Formula & Space group & Case & measured & Functional & Remark & Result \\
\hline
TiBaO₃ & R-3, No. 148 & - & TiBaO3 (perovskite, P4mm): band gap = 3.3 eV (approximate) & evGW0@PBEsol & - & calculated bandgap energy 5.97 eV \\
ScAg2Sb & P4/mmm & - & - & PET-OMAD-S (machine-learned potential) & - & min. optical phonon freq. at Γ (imag. as negative) 57.63 1/cm \\
InGa4As3NSb & Cm & - & - & DFT-PBEsol & - & enthalpy of mixing ΔH_mix from the Cm end members InGa₄As₄Sb and InGa₄N₄Sb 37.68 meV/atom \\
Ag₃Rh₃Mo₂ & Amm2, No. 38 & - & - & MACE-MPA-0 (machine-learned potential) & - & min. optical phonon freq. at Γ (imag. as negative) 34.37 1/cm \\
WNb₃Ta₄ & P4/mmm, No. 123 & - & - & DFT-HSE06 & doubtful: it includes the strain energy of another functional's geometry & formation enthalpy -0.02 eV atom⁻¹ \\
PtRuMoNb & Pmmm, No. 47 & - & - & DFT (LDA) & doubtful: it includes the strain energy of another functional's geometry & formation enthalpy -0.33 eV atom⁻¹ \\
Ba3Sc2Cu2O5Se2 & I4/mmm & - & band gap = 3.05 eV (powder, diffuse reflectance) & DFT-HSE06 & - & calculated E_g^dir 2.873 eV \\
B₂PAs & Pmc2₁, No. 26 & biaxial ε_∥ = +2.4%, (001) plane & - & DFT-r2SCAN & - & cell volume per atom 13.2 A^3/atom \\